Q: What does DFT (PBEsol) give for P substituting for Si (next to 1 Ge and 3 Si) in SiGe (R3m) (under +0.5% of biaxial strain in the (0001) plane ({111} on the underlying cubic axes), 12.5% P)?
A: The lattice constant a is 7.875 Å, the lattice constant c is 9.532 Å, the mean distance from the doped site to its 4 nearest neighbours is 2.386 Å and the change in volume per atom is -0.536 %.

In the lab, HCdOCl (P63mc) shows a = 3.66, c = 10.27 Å (CdI2 type).
Task: estimate the DFT (PBEsol) result for HCdOCl (P6_3mc).
Answer: lattice constant a 3.667 Å and lattice constant c 10.20 Å

Q: What does DFT (PBE) give for a boron-for-silicon substitution (BSi) (site 1 of 5) in SnSi5 (P3m1) (1 in 20)?
A: The lattice constant a is 3.922 Å, the lattice constant c is 9.824 Å, the mean distance from the doped site to its 4 nearest neighbours is 2.188 Å and the change in volume per atom is -4.119 %.

Q: What does DFT (PBE) give for a nitrogen-for-carbon substitution (NC) (site 3 of 5) in Si6C5Ge (P1) (1 in 10)?
A: The lattice constant a is 3.155 Å, the lattice constant b is 5.656 Å, the lattice constant c is 8.590 Å, the mean distance from the doped site to its 4 nearest neighbours is 1.992 Å and the change in volume per atom is -0.503 %.

Measurements on TiSi (Pnma) find a = 6.55, b = 3.64, c = 4.99 Å (published cell of synthetic TiSi, on the paper's own axes).
Q: What does DFT (PBE) give for FeB-type titanium monosilicide (Pnma)?
A: The lattice constant a is 6.532 Å, the lattice constant b is 3.647 Å and the lattice constant c is 5.006 Å.

In the lab, Ag (P63/mmc) shows a = 2.93, c = 4.79 Å (diffraction). In the lab, Ag (Fm-3m) shows a density of 10.5 g/cm³ (pure).
Task: estimate the DFT (PBE) result for hcp metallic silver (P6_3/mmc).
Answer: lattice constant a 2.931 Å, lattice constant c 4.801 Å, density 10.03 g/cm³, mean distance to the nearest neighbour 2.931 Å and shortest distance between two atoms 2.931 Å

Q: What does DFT-LDA give for a sulfur-for-bromine substitution (SBr) in a sheet of ZrAsBr (1 in 12)?
A: The lattice constant a is 3.713 Å, the height between the outermost atoms is 3.270 Å, the mean distance from the doped site to its 3 nearest neighbours is 2.539 Å and the change in area per atom is -1.213 %.

Q: What does r2SCAN meta-GGA give for a tin-for-germanium substitution (SnGe) in LiNaGeTeO6 (R3) (1 in 4)?
A: The lattice constant a is 5.122 Å, the lattice constant c is 15.45 Å, the mean distance from the doped site to its 6 nearest neighbours is 2.063 Å and the change in volume per atom is 2.659 %.